Computed values

Crystal & Space group & observed & Theory & Remark & Result \\
\hline
Ca3Ga2Ge3O12 & Ia-3d & - & r2SCAN + SOC & - & valence spin splitting 0.00 meV; valence spin splitting coefficient α 0.00 eV Å; conduction spin splitting 0.00 meV; conduction spin splitting coefficient α 0.00 eV Å \\
Y2C & P6_3/mmc & - & r2SCAN & - & electrons per atom (filled shells, Y 4d) 1.9; electrons per atom (filled shells, C 2p) 3.4; band centre from the Fermi level (filled shells, C 2p) -2.03 eV \\
Pb9(ClO4)2F16 & R-3 & - & r2SCAN+rVV10 & - & shear modulus 16.1 GPa; Young's modulus 43.4 GPa; Poisson ratio 0.35; density 6.90 g/cm³; hydrostatic bulk modulus 47.1 GPa; universal anisotropy index 0.44 \\
Ti2CoIr2CuAl2 & P-4m2 & - & r2SCAN & - & bulk modulus 200 GPa \\
Rh3In2Sb & Cmcm & - & r2SCAN & - & states at the Fermi level 0.32 per eV per atom \\
spinel ZnCr2S4 & Fd-3m & saturation moment per atom 0.8571 μB (single crystal, in a saturating field, 1.5 K, pulsed-field magnetisation) & r2SCAN + SOC & - & spin magnetisation 0.56 T \\
SnMo6Te6 & C2/m & - & r2SCAN+rVV10 & - & plasma frequency 1.21 eV; rms Fermi velocity 3.20 ×10⁵ m/s; resistivity times mean free path 145 ×10⁻¹⁶ Ω m²; lowest plasma frequency 0.25 eV; highest plasma frequency 2.03 eV; resistivity times mean free path along best axis 56.2 ×10⁻¹⁶ Ω m² \\
Y2Zn12Ga5 & R-3m & - & r2SCAN & - & formation energy -0.20 eV per atom \\
YNi4P3 & P4/mmm & - & r2SCAN & metallic, and in good metals electrons carry most of the heat & bulk over shear modulus 2.08; longitudinal sound speed 6.44 km/s; transverse sound speed 3.49 km/s; mean sound speed 3.89 km/s; Debye temperature 492 K; minimum lattice thermal conductivity 1.3 W/(m K) \\
Y4GeAs2Se & P2/m & - & r2SCAN & - & shear modulus 51.7 GPa; Young's modulus 127 GPa; Poisson ratio 0.23; density 5.50 g/cm³; hydrostatic bulk modulus 77.4 GPa; universal anisotropy index 0.58 \\
LaAgTa2O7 & I-4m2 & - & r2SCAN & - & energy above hull 57 meV/atom; cohesive energy 6.76 eV/atom; density 7.37 g/cm³; formation energy with spin-orbit coupling -2.879 eV/atom \\
Y2FeO5 & Pnma & - & r2SCAN+U & - & elastic constant (C11) 205 GPa; elastic constant (C12) 111 GPa; elastic constant (C13) 109 GPa; elastic constant (C22) 243 GPa; elastic constant (C23) 117 GPa; elastic constant (C33) 228 GPa \\
NdB2C2 & P4/mbm & - & r2SCAN & - & width of hyperbolic range 0.00 eV; mean interband ε2 from 800 to 2500 nm 6.7 \\
Mn2Ti3Sb(PO4)6 & R3 & - & r2SCAN+U & - & electrons per atom (filled shells, Sb 5p) 1.3; band centre from the valence band top (filled shells, Sb 5p) -6.39 eV; electrons per atom (filled shells, P 3p) 1.0; band centre from the valence band top (filled shells, P 3p) -7.27 eV; electrons per atom (filled shells, O 2p) 5.0; band centre from the valence band top (filled shells, O 2p) -5.06 eV \\
Heusler Pd2HfSn & Fm-3m & - & r2SCAN & - & volume 17.6 Å³ per atom \\
Mg2CuGa3 & Pmm2 & - & r2SCAN & - & plasma frequency 7.38 eV; rms Fermi velocity 11.2 ×10⁵ m/s; resistivity times mean free path 10.9 ×10⁻¹⁶ Ω m²; lowest plasma frequency 5.46 eV; highest plasma frequency 9.82 eV; resistivity times mean free path along best axis 7.09 ×10⁻¹⁶ Ω m² \\
AuZn & P2_13 & - & r2SCAN & - & states at the Fermi level 0.27 per eV per atom \\
SrAgBiF6 & P4_2nm & - & r2SCAN & - & volume 18.6 Å³ per atom \\
Rb2Mg(SO4)2·6H2O & P2_1/c & - & r2SCAN & - & electron mass (at 2° from c) 0.51 m_e; electron mass (at 2° from the normal to the bc plane) 0.52 m_e; electron mass (along b) 0.54 m_e \\
C9H11FN2O5 & P2_1 & - & r2SCAN+rVV10 shifted to the HSE06 gap & - & refractive index at 589 nm (at 38° from c) 1.52; refractive index at 589 nm (along b) 1.71; refractive index at 589 nm (at 34° from a) 1.83 \\
Fe6Si & R-3m & - & r2SCAN & - & interband ε2 (0.5 eV) 60; interband ε2 (0.75 eV) 41; interband ε2 (1 eV) 30; interband ε2 (1.25 eV) 25; interband ε2 (1.5 eV) 21; interband ε2 (2 eV) 18 \\
Cs3RbAg2Sb2 & Pm & - & r2SCAN+rVV10 & - & distance to the next valence band 0.20 eV \\
MgSc2S3 & P-3m1 & - & r2SCAN & - & permittivity at 633 nm (ε1) 1.1; permittivity at 633 nm (ε2) 12 \\
K4LaPu3O12 & I4/mmm & - & r2SCAN & - & net spin moment (with spin-orbit coupling) 6.64 μB per formula unit \\